DFT results

Compound	Symmetry	System	measured	Method	Remark	Result
RbBiS2	R-3m	-	-	DFT (PBE)	-	enthalpy of formation -0.79 eV atom⁻¹
Fe5Ni3	C2	-	-	DFT (PBEsol)	-	minimum distance from Fe to its nearest neighbors 2.399 Å; longest Fe–neighbour distance in the first coordination sphere 2.648 Å
CdZnSi2O6	R3	-	-	SevenNet-l3i5 (machine-learned potential)	-	G_Hill 57.57 GPa; isotropic Young's modulus in the Voigt–Reuss–Hill (VRH) scheme 148.4 GPa; stiffness matrix element C11 334.1 GPa; stiffness matrix element C12 135.5 GPa; stiffness matrix element C13 42.16 GPa; stiffness matrix element C33 121.0 GPa
TaVF	Cm	+3% biaxial strain in (001), no Poisson relaxation	-	DFT (PBEsol)	-	density of states within about 0.2 eV of the Fermi energy 0.709 states/eV per atom; average electron speed at the Fermi level 3.059 10⁵ m/s; strain energy 22.73 meV atom⁻¹; ⟨σ_∥⟩ (tension positive) 8.309 GPa
CrNbC	P2/m	-	-	DFT-LDA	-	average distance from the Cr site to its 3 nearest neighbors 1.961 Å
thortveitite (Sc2Si2O7)	-	-	-	AM05	-	enthalpy of formation -3.18 eV atom⁻¹
ordered Ga0.875Al0.125P	P3m1	-	-	DFT (PBEsol)	-	enthalpy of formation -0.42 eV atom⁻¹
MgZn4S4Se	R3m	under uniaxial strain of +1.5% in the [0001] direction	-	DFT (PBE)	-	CBM effective mass 0.17 m_0
pyrochlore Lu2Ti2O7	-	-	-	PBE0	-	calculated band gap E_g 5.07 eV
Pd5TlAs	P4/mmm	-1% uniaxial strain along [100]	-	SCAN	-	density of states within about 0.2 eV of the Fermi energy 0.152 states/eV per atom
Ca2LaCP	P4mm	at 4 GPa	-	DFT-LDA	-	density of states within about 0.2 eV of the Fermi energy 0.282 states/eV per atom
Sn6SSe2Te3	C2	-	-	PET-OMAD-S (machine-learned potential)	-	mean atomic volume 28.3 Å3/atom
SrZrO3	Amm2	-	-	GW (G0W0 from PBE)	-	calculated direct band gap 5.429 eV
SrHfS6	-	free-standing 2D crystal	-	DFT (PBE)	-	density of states within about 0.2 eV of the Fermi energy 0.330 states/eV per atom
Li2VNbO6	R-3	-	-	DFT (PBE)	doubtful	hole effective mass (harmonic mean over directions) 2.083 m_0
Pb2BiTaO6	P4/mmm	-	-	DFT (PBE)	-	mean atomic volume 15.7 Å3/atom
hcp Cu	-	-	-	WC	-	density of states within about 0.2 eV of the Fermi energy 0.327 states/eV per atom; average electron speed at the Fermi level 9.871 10⁵ m/s
Mn2PtPd	Pmmm	+3.6% strain along [100], no Poisson relaxation	-	DFT (PBE)	doubtful: the run may have ended in a false, metastable or unconverged electronic or spin state	density of states within about 0.4 eV of the Fermi energy 0.476 states/eV per atom
KCdCO3F	P-6m2	-	-	DFT (r2SCAN)	-	min. optical phonon freq. at Γ (imag. as negative) -216.5 cm-1; average high-frequency dielectric constant 2.627; directionally averaged long-wavelength refractive index 1.621
Ga2AlInO6	R3	-	-	DFT (PBEsol)	-	enthalpy of formation -2.15 eV atom⁻¹
Ga5AlP6	Cm	(001) plane strained biaxially by +1.5%	-	DFT (PBEsol)	-	hole effective mass (harmonic mean over directions) 0.280 m_0; strain energy 4.228 meV atom⁻¹; ⟨σ_∥⟩ (tension positive) 2.311 GPa
ordered Ga0.75Al0.25Sb	Amm2	-	-	DFT (PBE)	-	mean atomic volume 30.3 Å3/atom
hexagonal La2O3	-	(10-10) plane strained biaxially by +1.5%	unstrained La2O3 (Ia-3): volume = 18.62 Å³/atom (diffraction)	r2SCAN+D4	-	mean atomic volume 16.5 Å3/atom
TiTaO4	R-3m	-	-	DFT (PBEsol)	-	a-axis length 3.518 Å; c lattice constant 16.45 Å; ρ 8.273 g/cc; average nearest-neighbor distance 2.076 Å
rutile MgF2	P42/mnm	-1.5% biaxial strain in the (001) plane	unstrained MgF2 (sellaite, rutile type, P42/mnm): a = 4.621, c = 3.05 Å (291 K, X-ray diffraction); unstrained MgF2 (tetragonal, P42/mnm): density = 3.13 g/cm³	DFT (PBE)	-	a-axis length 4.614 Å; c lattice constant 3.114 Å; ρ 3.121 g/cc; average nearest-neighbor distance 1.980 Å; minimum distance from F to its nearest neighbors 1.980 Å; longest F–neighbour distance in the first coordination sphere 2.017 Å
InGaY2N4	P-42m	-	-	PET-OMAD-S+D3(BJ) (machine-learned potential)	without LO-TO splitting	maximum zone-center phonon frequency (no LO-TO splitting) 606 cm-1
Mn2PI	P-6m2	-	-	DFT (PBE)	not the ground state	density of states within about 0.2 eV of the Fermi energy 0.744 states/eV per atom; average electron speed at the Fermi level 2.823 10⁵ m/s; electron spin polarization in an energy window around E_F -4.34 %; highest spin moment of any atom 3.604 μB
TiSi3O8	Cmmm	-	-	MACE-MPA-0 (machine-learned potential)	-	enthalpy of formation -2.84 eV atom⁻¹
LaCeCu2Sn2	P-3m1	(11-20) plane strained biaxially by -1.5%	-	DFT (PBE)	-	calculated band gap E_g 0.00 eV
wurtzite GaP	-	+1.5% biaxial strain in (0001), no Poisson relaxation	GaP (P63mc): band gap = 2.19 eV (nanostructure, film, 10 K, photoluminescence excitation)	DFT (r2SCAN)	-	calculated direct band gap 1.512 eV
Sr2ZrTiO6	Pmm2	at 4 GPa	-	DFT (r2SCAN)	doubtful	hole effective mass (harmonic mean over directions) 1.328 m_0
ordered Ge0.0625Si0.9375	Amm2	(010) plane strained biaxially by -0.8%	-	rSCAN	-	calculated band gap E_g 0.63 eV